GGA-PBE run on TiZr2O6 (space group Immm, no. 71), external pressure of 3 GPa finished: V/N = 10.5 A^3/atom
PET-OMAD-S (machine-learned potential) run on MgZn (space group R-3m, no. 166) finished: V/N = 17.8 A^3/atom
r²SCAN run on 2H-AlP finished: V/N = 20.5 A^3/atom
GGA-PBE run on TiPtSi (space group F-43m), -2.4% biaxial strain in the (001) plane finished: V/N = 16.8 A^3/atom
MACE-MPA-0 (machine-learned potential) run on Ni3Au3InSn (space group Pmm2, no. 25) finished: V/N = 17.8 A^3/atom
PET-OMat-S (machine-learned potential) run on Co2Cu (space group I4/mcm, no. 140) finished: V/N = 11.8 A^3/atom
rigid-ion Morse (force field) run on SnSi3O8 (space group C2/m, no. 12), -2% isotropic strain within the (010) plane finished: V/N = 9.0 A^3/atom
rigid-ion Morse (force field) run on α-Cr2O3, +2.25% uniaxial strain parallel to [11-20] finished: V/N = 9.9 A^3/atom; vs experiment: unstrained Cr2O3 (R-3c): volume = 9.66 Å³/atom (diffraction)
PET-OMat-S (machine-learned potential) run on Fe4Co2PtNi (space group Amm2, no. 38), -2.4% uniaxial strain parallel to [100] (remark: doubtful: it relaxed to a cell whose proportions differ from the given one's by over 8%) finished: V/N = 12.1 A^3/atom
GGA-PBE run on theta-Al2O3, +1.5% isotropic strain within the (001) plane finished: V/N = 9.9 A^3/atom; vs experiment: unstrained Al2O3 (C2/m): volume = 9.37 Å³/atom (diffraction)
GGA-PBE run on Hf4Ti2C3N3 (space group Pm, no. 6) finished: V/N = 11.5 A^3/atom
rigid-ion Morse (force field) run on BaCaTi2O6 (space group P4/mmm, no. 123), +1.2% isotropic strain within the (110) plane finished: V/N = 12.3 A^3/atom
MACE-MPA-0 (machine-learned potential) run on 27R-SiC (space group R3m) finished: V/N = 10.6 A^3/atom; vs experiment: volume = 10.34 Å³/atom (27-layer polytype, diffraction)
SCAN run on zinc blende AlN finished: V/N = 10.4 A^3/atom; vs experiment: AlN (P63mc): volume = 10.43 Å³/atom (diffraction)
r²SCAN run on Tl4PbTe3 (space group I4/mcm, no. 140), +0.75% isotropic strain within the (001) plane finished: V/N = 33.7 A^3/atom; vs experiment: unstrained Tl4PbTe3 (I4/mcm): volume = 31.96 Å³/atom (diffraction)
AM05 run on InGa4As5 (space group Imm2, no. 44) finished: V/N = 24.4 A^3/atom
GGA-PBE run on HfZr3CN3 (space group Amm2) finished: V/N = 12.3 A^3/atom
DFT-LDA run on hexagonal CsMgCl3 (space group P63/mmc) finished: V/N = 25.3 A^3/atom
rSCAN run on hexagonal-diamond Ge (space group P6_3/mmc, no. 194) finished: V/N = 22.8 A^3/atom; vs experiment: Ge (Fd-3m): volume = 22.63 Å³/atom (diffraction)
rVV10 run on CdSnO2 (space group P4/nmm, no. 129), external pressure of 2 GPa finished: V/N = 16.2 A^3/atom
GGA-PBE run on zabuyelite (Li2CO3) finished: V/N = 10.1 A^3/atom; vs experiment: volume = 9.74 Å³/atom (diffraction)
r²SCAN run on KYS2 (space group R-3m, no. 166) finished: V/N = 25.9 A^3/atom; vs experiment: volume = 25.54 Å³/atom (293 K, diffraction)
GGA-PBE run on ScInN2 (space group C2/m, no. 12), +2.4% uniaxial strain parallel to [001] finished: V/N = 12.5 A^3/atom
SevenNet-0+D3(BJ) (machine-learned potential) run on β-Sb2Te3 finished: V/N = 30.6 A^3/atom; vs experiment: Sb2Te3 (R-3m): volume = 31.24 Å³/atom (diffraction)